Computed values

GeTe, sheet
functional: DFT (PBEsol)
VBM depth below vacuum: 4.11 eV

Sn2Si3Ge4C [P3m1], at 4 GPa
functional: DFT (PBE)
volumetric strain: -5.441 %

ordered Mg0.375Cd0.625 [P3m1], -3% uniaxial strain along [1-100]
functional: DFT (PBEsol)
V/N: 20.9 Å³/atom

PtNi3SiGe3 [Pm], -0.8% biaxial strain in the (001) plane
functional: DFT (PBEsol)
length of lattice vector a: 5.318 Å
b-axis length: 3.448 Å
lattice parameter c: 5.893 Å
volumetric mass density: 9.485 g/cm³
average nearest-neighbour interatomic distance: 2.348 Å
shortest Ni–neighbor distance in the first coordination shell: 2.303 Å

Sc5AlN6 [R32]
functional: DFT (PBEsol)
V/N: 12.7 Å³/atom

BaLaBiI8 [C2]
functional: MACE-MPA-0 (machine-learned potential)
min. optical phonon freq. at Γ (imag. as negative): -40.82 cm-1

NiPdSi2 [Pmc21]
functional: DFT (PBE)
formation energy per atom: -0.48 eV per atom

Sc2O2S [I4/mmm], on the lattice of Sc2O2Se
functional: GW (G₀W₀@PBE)
calculated direct gap Eg,dir: 3.712 eV

Mn6AgZnN2 [P4/mmm]
functional: WC
magnetization M: 0.97 Bohr magnetons per atom

ordered Ba0.5Sr0.5TiO3 [R3m], -2% biaxial strain in the (0001) plane
functional: DFT (PBE)
length of lattice vector a: 5.545 Å
lattice parameter c: 14.07 Å
volumetric mass density: 5.542 g/cm³
average nearest-neighbour interatomic distance: 2.053 Å
shortest Ti–neighbor distance in the first coordination shell: 1.882 Å
maximum distance from Ti to its first-shell neighbors: 1.884 Å

HfZrO4 [P-4m2], on the lattice of HfTiO4
functional: r2SCAN meta-GGA
calculated direct gap Eg,dir: 5.145 eV

NiAs-type SnCu
functional: DFT (PBE)
V/N: 19.4 Å³/atom
experimental value: volume 19.33 Å³/atom (diffraction)

Si2CGe [I-42d], +0.75% biaxial strain in the (100) plane
functional: DFT (PBEsol)
calculated direct gap Eg,dir: 0.399 eV

HfV3C4 [C2/m], on the lattice of HfTi3C4
functional: r2SCAN meta-GGA
near-Fermi-level density of states (DOS, window half-width ≈ 0.2 eV): 0.557 states/eV per atom

ordered NiSi0.25Ge0.75 [Pm], -2.4% biaxial strain in the (100) plane, other dimensions held
functional: r2SCAN meta-GGA
near-Fermi-level density of states (DOS, window half-width ≈ 0.2 eV): 0.241 states/eV per atom
E_strain: 17.24 meV/atom
average of the two in-plane principal stresses (tension taken as positive): -9.305 GPa

Sb2Te3 [R-3m], -4.5% biaxial strain in the (0001) plane
functional: DFT-LDA
V/N: 30.1 Å³/atom
experimental value: unstrained Sb2Te3 (R-3m): volume 31.24 Å³/atom (diffraction)

GaAl2P3 [Imm2]
functional: DFT (PBE)
hole effective mass (harmonic mean over directions): 0.303 m0

zinc-blende ZnS [F-43m]
functional: DFT (PBE)
remark: without LO-TO splitting
highest phonon wavenumber at q = 0 (without LO–TO splitting): 261 cm-1
experimental value: highest zone-centre phonon 277.5 cm⁻¹ (16 K, Raman scattering)

HgZnSnS4 [I-4]
functional: HSE06@PBE
calculated direct gap Eg,dir: 2.248 eV

WMo2ReSe8 [P-6m2], +1% biaxial strain in the (0001) plane
functional: PBE+D3(BJ)
length of lattice vector a: 3.300 Å
lattice parameter c: 25.21 Å
volumetric mass density: 8.336 g/cm³
average nearest-neighbour interatomic distance: 2.530 Å
shortest W–neighbor distance in the first coordination shell: 2.538 Å
maximum distance from W to its first-shell neighbors: 2.538 Å

K2La2Sb2O [Imm2]
functional: MACE-MPA-0 (machine-learned potential)
V/N: 30.2 Å³/atom

B33 ZrNi, -0.8% biaxial strain in the (001) plane
functional: PET-OMAD-S (machine-learned potential)
V/N: 16.0 Å³/atom
experimental value: unstrained ZrNi (Cmcm): volume 16.65 Å³/atom (diffraction)

Nb2O5 [Cmmm]
functional: HSE06@PBE
calculated VBM–CBM gap: 3.40 eV
experimental value: Nb2O5 (orthorhombic T-phase, Pbam): band gap 3.42 eV (powder, UV-vis spectroscopy)

PtSnWTe6 [P3m1]
functional: rev-vdW-DF2
V/N: 27.5 Å³/atom